Computed values

Calculations on NaVS$_3$ (R3c) with SevenNet-0+D3(BJ) (machine-learned potential) yield a c$_{11}$ of 79.61 GPa, a c$_{12}$ of 68.19 GPa, a c$_{13}$ of 41.64 GPa, a c$_{33}$ of 60.66 GPa and a c$_{44}$ of -9.05 GPa. With DFT-PBEsol, we obtain for TaCrP$_8$ (C2) an avg. NN distance at the Ta site (6 neighbors) of 2.443 Å. With PBE+D3, we obtain for Mg$_2$TlAlCl$_8$ (Cmmm) (under 1 GPa pressure) an electron effective mass m* of 0.57 m₀. With PBE+D3(BJ), we obtain for B$_8$N$_6$PAs (Pmm2) (under 1.5 GPa pressure) a calculated bandgap energy of 0.00 eV. With PBE+D3(BJ), we obtain for ZnSn3O4 (P4mm) a calculated bandgap energy of 0.44 eV. With DFT-PBEsol, we obtain for CoSe (P6$_3$/mmc) (under 6 GPa pressure) a ΔV/V$_0$ of -3.461 %. Calculations on AlN (F-43m) with PBE+D3(BJ) yield a volume of 10.5 Å3/atom. Experimentally, AlN (P63mc) has a volume of 10.43 Å³/atom (diffraction). With DFT-PBE, we obtain for Fe$_3$NiB$_4$ (Cm) ([100] axis strained uniaxially by +0.5%) a distance from Ni to its farthest first-shell neighbor of 2.239 Å and an average Poisson strain of -0.150 %. With DFT-PBEsol, we obtain for c-Si a volume of 20.1 Å3/atom. Experiment gives Si (Fd-3m) a volume of 20.02 Å³/atom (diffraction). With PBE+D4, we obtain for ordered K$_{0.5}$Li$_{0.5}$Te (P6$_3$/mmc) (under 1 GPa pressure) a volume of 32.1 Å3/atom. With WC, we obtain for Hg3Sn (C2/m) (on the lattice of In3Sn) (remark: without LO-TO splitting) a highest optical phonon frequency at Γ of 115 cm-1. Calculations on 2H-Si$_{0.5}$Ge$_{0.5}$ with GFN1-xTB (tight binding) yield a modulus of rigidity (Hill average) of 37.86 GPa, a Young's modulus E in the Hill approximation of 97.34 GPa and a total-energy difference E − E_R$\bar{3}$m of 16.48 meV per atom. Calculations on AuInTe2 (P3m1) with PET-OMat-S (machine-learned potential) yield an E$_{form}$ of -0.22 eV per atom. With PET-OMAD-S (machine-learned potential), we obtain for TlSe-type In$_{0.5}$Ga$_{0.5}$Se (I4/mcm) ((100)-plane biaxial strain: -1.5%) a volume of 24.2 Å3/atom. Calculations on ordered Sn$_{0.5}$Ge$_{0.5}$Se (R$\bar{3}$m) with DFT-PBEsol yield an E$_{form}$ of -0.34 eV per atom. Calculations on ordered Zn$_{0.5}$Cd$_{0.5}$O (P4/mmm) ((100)-plane biaxial strain: +1.2%) with DFT-r2SCAN yield a mean density of states in a window of roughly ±0.2 eV centred on E$_F$ of 0.048 states/eV per atom, an E$_{strained}$ − E$_{unstrained}$ of 2.575 meV per atom and a mean in-plane normal stress in the tension-positive convention of 2.954 GPa. Calculations on Sr2ScNbO6 (Amm2) with MACE-MPA-0 (machine-learned potential) yield a modulus of rigidity (Hill average) of 58.86 GPa, a Young's modulus E in the Hill approximation of 152.3 GPa, a Hill-averaged Poisson ratio of 0.294, a longitudinal wave speed c$_L$ in a polycrystal of 6.433 km s⁻¹, a v$_t$ (polycrystal) of 3.477 km s⁻¹ and a Debye temperature Θ$_D$ from the average sound velocity of 479.9 K. With PET-OMAD-S (machine-learned potential), we obtain for Ti4Fe2O (C2/m) a volume of 12.7 Å3/atom. In experiments on Ti4Fe2O (Fd-3m), the volume is 12.82 Å³/atom (diffraction). Calculations on Li$_8$SiGeO$_8$ (Amm2) ([010] axis strained uniaxially by +0.5%) with DFT-PBE yield a distance from Ge to its farthest first-shell neighbor of 1.792 Å and an average Poisson strain of -0.115 %. Calculations on Ni$_2$SnBi (P$\bar{6}$m2) (under 16 GPa pressure) with SevenNet-l3i5 (machine-learned potential) yield a volume of 16.6 Å3/atom. Calculations on a 2D sheet of Bi$_2$Te$_3$ with DFT-r2SCAN yield an electron affinity χ of 4.40 eV. With DFT-PBEsol, we obtain for In$_4$Al$_2$P$_5$Sb (Pm) ([001] axis strained uniaxially by -4.5%) an electron effective mass m* of 0.11 m₀. With DFT-PBEsol, we obtain for antiperovskite Sc3InB (Pm-3m) (at 6 GPa) a mean density of states in a window of roughly ±0.2 eV centred on E$_F$ of 1.104 states/eV per atom. With PBE0, we obtain for MgTe (F$\bar{4}$3m) a calculated lowest direct bandgap of 3.753 eV. Experiment gives it a band gap of 3.5 eV (quoted in the Experimental column of Table 1). Calculations on a sheet of MoSSe with SCAN yield an E$_{form}$ of -0.80 eV per atom. With DFT-PBEsol, we obtain for CdSnPAs (R3m) ([0001] axis strained uniaxially by -2.4%) a mean density of states in a window of roughly ±0.2 eV centred on E$_F$ of 0.224 states/eV per atom, a mean Fermi speed of 3.672 10⁵ m/s, an E$_{strained}$ − E$_{unstrained}$ of 3.657 meV per atom and a σ$_{uniaxial}$ (tensile > 0) of -1.751 GPa. Calculations on AlB$_2$P$_3$ (P3m1) with DFT-PBE yield a mean density of states in a window of roughly ±0.4 eV centred on E$_F$ of 0.168 states/eV per atom. With PBE+D3(BJ), we obtain for Pt3SSe5 (R3) (-3% biaxial strain in the (0001) plane) a volume of 19.2 Å3/atom. Calculations on Ti2PtPdSi4 (Pm) with DFT-PBE yield a volume of 15.0 Å3/atom. Calculations on K2MnSi3O9 (R3) with DFT-r2SCAN yield a net magnetic moment μ of 0.20 μ_B/atom. With DFT-PBEsol, we obtain for β-Si$_3$N$_4$ ((0001)-plane biaxial strain: +1.2%) an E$_{strained}$ − E$_{unstrained}$ of 4.989 meV per atom and a mean in-plane normal stress in the tension-positive convention of 6.464 GPa. Calculations on Sn$_2$GeGa$_5$ (P3m1) with DFT-PBEsol yield a mean density of states in a window of roughly ±0.2 eV centred on E$_F$ of 0.433 states/eV per atom.